First-principles data

According to r2SCAN meta-GGA, a neutral Bi interstitial in In2BiTe (R-3m) (28-atom cell) has a maximum change in position of a host atom of 2.856 Å. According to r2SCAN meta-GGA, Al₂Pd₅ (C2/c) has a D(E) averaged from about 0.4 eV below to about 0.4 eV above EF of 0.369 states/eV per atom. At the HSE06 hybrid DFT level, CoIr₂Sc₃ (P3̄m1) shows a calculated E_gap of 0.00 eV. Experiment gives InPdU (P-62m) a saturation moment per atom of 0.05 μB (Fe2P type, polycrystal, 4.2 K, spontaneous moment). According to DFT-LDA, InPdU (P6̄2m) has a total magnetic moment per atom of 0.73 μB per atom. At the sX-LDA level, the SrRbCl₂Br(100) surface (P4/mbm) (t_film = 3.8 Å) (remark: doubtful: it includes the strain energy of another functional's geometry) shows a specific surface energy of 0.31 J m⁻². At the SCAN level, Zr₃GeO₈ (P4̄3m) (remark: doubtful) shows a mh* (harmonic average over directions) of 2.864 m0. According to r2SCAN meta-GGA, Hg₃BeTe₃S (R3m) has a mh* (harmonic average over directions) of 0.167 m0, a highest Γ-point phonon frequency of the simulation cell of 526.9 cm-1 and a formation energy referenced to the P4̄3m phases of BeHg₃Te₄ and BeHg₃S₄ of 20.95 meV per atom. At the HSE06 hybrid DFT level, the GaYSe₂(112̄0) surface (R3̄m) (t_film = 10.1 Å) shows an average nearest-neighbor distance of 2.826 Å, an extent of the slab's atomic coordinates along the surface normal of 8.246 Å and a smallest interatomic separation of 2.732 Å. At the HSE06 hybrid DFT level, β-ditantalum nitride shows a D(E) averaged from about 0.4 eV below to about 0.4 eV above EF of 0.275 states/eV per atom. According to r2SCAN meta-GGA, the (100) surface of RbO4Br (Pnma) (9.4 Å film) has a specific surface energy of 0.21 J m⁻². At the HSE06 hybrid DFT level, PdCo₆Fe (P3m1) shows a calculated E_gap of 0.00 eV. According to DFT-LDA, the GaAuMg₂Se₄(100) surface (I4̄2m) (t_film = 14.8 Å) (remark: doubtful: it includes the strain energy of another functional's geometry) has a specific surface energy of 0.76 J m⁻². At the HSE06 hybrid DFT level, the (11-20) surface of KBaSb (P63/mmc) (6.0 Å film) shows an average nearest-neighbor distance of 3.496 Å, an extent of the slab's atomic coordinates along the surface normal of 3.398 Å and a smallest interatomic separation of 3.386 Å. At the WC level, L12 InPt₃ (Pm3̄m) shows a D(E) averaged from about 0.4 eV below to about 0.4 eV above EF of 0.699 states/eV per atom. According to HSE06 hybrid DFT, the NiIr₄(100) surface (I4/m) (t_film = 6.0 Å) (remark: doubtful: it includes the strain energy of another functional's geometry) has a specific surface energy of 3.53 J m⁻². At the HSE06 hybrid DFT level, the In₃AsSb₂(100) surface (C2/m) (t_film = 9.1 Å) shows a work function Φ of 4.37 eV. At the vdW-DF2 level, Mn₂Na₃SbO₆ (C2/m) shows a largest local spin magnetic moment μ_spin of 4.384 μ_B. According to rMS-RPBEl, Ru₂Mo (P6₃/mmc) has an atomic volume of 14.2 Å^3/atom. At the DFT (PBEsol) level, Co₅B₂Si (Fmmm) (remark: doubtful: it relaxed to a cell whose proportions differ from the given one's by over 8%) shows a D(E) averaged from about 0.4 eV below to about 0.4 eV above EF of 0.985 states/eV per atom, a spin polarisation near the Fermi level of -23.97 % and a largest local spin magnetic moment μ_spin of 0.603 μ_B. At the HISS level, a neutral silicon-on-cobalt antisite (Si_Co) in Co₄Hf₃Si₄ (Immm) (supercell of 33 atoms) shows a D(E) averaged from about 0.4 eV below to about 0.4 eV above EF of 0.287 states/eV per atom. At the DFT (PBEsol) level, sodium incorporated on the magnesium sublattice (Na_Mg) in RuMg₂H₄ (Cmcm) (1 of 16 replaced) shows a calculated maximum gap around the Fermi energy of 0.692 eV and a calculated E_gap (HOMO-LUMO) of 0.000 eV. According to r2SCAN meta-GGA, Pd₆Ca₂Sb₃ (P6̄2m) has a formation energy per atom of -0.68 eV atom⁻¹. According to HSE06 hybrid DFT, the PdLa₃(110) surface (Cmcm) (t_film = 7.3 Å) (remark: doubtful: it includes the strain energy of another functional's geometry) has a specific surface energy of 0.90 J m⁻². At the DFT (PBEsol) level, a (110) surface slab of InPd₂Zr (ca. 9 Å thick, outermost indium exchanged for magnesium) shows an average nearest-neighbor distance of 2.708 Å, a thickness excluding van der Waals radii of 7.280 Å and a nearest-neighbour separation between a substitutional atom and the host film of 2.789 Å. According to HSE06 hybrid DFT, the Bi₄Sc₅Te(100) surface (I4/m) (t_film = 9.3 Å) (remark: doubtful: it includes the strain energy of another functional's geometry) has a specific surface energy of 0.68 J m⁻². Experiment gives Ti2O3 (R-3c) a formation enthalpy of -1520.9 kJ/mol (β, 298 K). According to HSE06 hybrid DFT, tistarite (titanium sesquioxide) has a formation energy per atom of -3.04 eV atom⁻¹. According to rev-vdW-DF2, Ni substituting for W in δ-WN (P-6m2) (1 in 18) has a D(E) averaged from about 0.4 eV below to about 0.4 eV above EF of 0.445 states/eV per atom. At the DFT (PBEsol) level, the (100) surface of Ca2AsH (P4/nmm) (4.4 Å film) shows an ionization energy of 3.61 eV. According to PET-OMat-S (machine-learned potential), hafnium incorporated on the titanium sublattice (Hf_Ti) in Mo₂VTi₂ (R3̄m) (1 of 14 replaced) has a substitution energy of 0.41 eV. According to r2SCAN meta-GGA, Zn₄CaGe₃ (P4/mmm) has a D(E) averaged from about 0.4 eV below to about 0.4 eV above EF of 0.168 states/eV per atom. According to DFT (PBEsol), Ni₄Pt₂Co (C2/m) has a D(E) averaged from about 0.2 eV below to about 0.2 eV above EF of 1.408 states/eV per atom, a spin polarisation near the Fermi level of -70.25 % and a largest local spin magnetic moment μ_spin of 1.849 μ_B. In experiments on SnGeS3 (P21/c), the band gap is 2.23 eV. According to HSE06 hybrid DFT, SnGeS₃ (P2₁/c) has a calculated direct gap Eg,dir of 2.357 eV and a mh* (harmonic average over directions) of 0.636 m0.